Computed values

BiK2Rb (space group Fm-3m, No. 225) by HSE06 hybrid DFT => volume per atom 41.5 Å³ per atom
HfSiC2 (space group Cm), on the lattice of TiSiC2 by r2SCAN meta-GGA => ⟨d$_{NN}$⟩ 1.899 Å, avg. NN distance at the Hf site (4 neighbors) 2.173 Å
CrAs$_{2}$ (space group P6$_{3}$/mmc, no. 194) by optB88-vdW+U => minimum optical phonon frequency ω$_{min}$ at the Γ point (imaginary modes negative) 58.66 1/cm
rock-salt AlAs (space group Fm-3m) by r2SCAN meta-GGA => volume per atom 18.2 Å³ per atom; vs expt.: AlAs (F-43m): volume 22.67 Å³/atom (diffraction)
wurtzite BeSe (space group P63mc), -1.5% biaxial strain in the (11-20) plane by DFT (PBEsol) => calculated minimum direct band gap 3.868 eV; vs expt.: unstrained BeSe (zincblende, F-43m): smallest direct gap 5.5 eV (direct gap at zone centre)
RhPdAs (space group F-43m, no. 216) by AM05 => elastic modulus C$_{44}$ 53.90 GPa, ν$_{VRH}$ 0.438
Ga$_{2}$Al$_{2}$PN$_{3}$ (space group P3m1, no. 156) by PET-MAD-S 1.6 (machine-learned potential) (remark: without LO-TO splitting) => maximum zone-center phonon frequency (no LO-TO splitting) 747 1/cm
Ag$_{2}$CdSiS$_{2}$Te$_{2}$ (space group Fmm2, no. 42) by DFT-LDA => mean density of states in a window of roughly ±0.4 eV centred on E$_{F}$ 0.079 states/eV per atom, maximum zone-centre phonon frequency ω$_{max}$ of the modelled cell 450.9 1/cm
Ca$_{3}$Nb$_{2}$O$_{8}$ (space group C2/m, no. 12) by HSE06 hybrid DFT => calculated E$_{g}$ 5.79 eV
BaHfSb$_{2}$O$_{8}$ (space group P-3m1, no. 164) by r²SCAN+D3(BJ)-ATM => enthalpy of formation -2.24 eV/atom
ZnIn$_{2}$SnN$_{4}$ (space group I-42m, no. 121) by HSE06 hybrid DFT => enthalpy of formation 0.07 eV/atom
Sb$_{2}$S$_{3}$ (space group P2$_{1}$/c, no. 14), ε$_{biax}$ = +1.6% in the (010) plane, all other strains zero by r²SCAN+D3(BJ) => minimum optical phonon frequency ω$_{min}$ at the Γ point (imaginary modes negative) 26.85 1/cm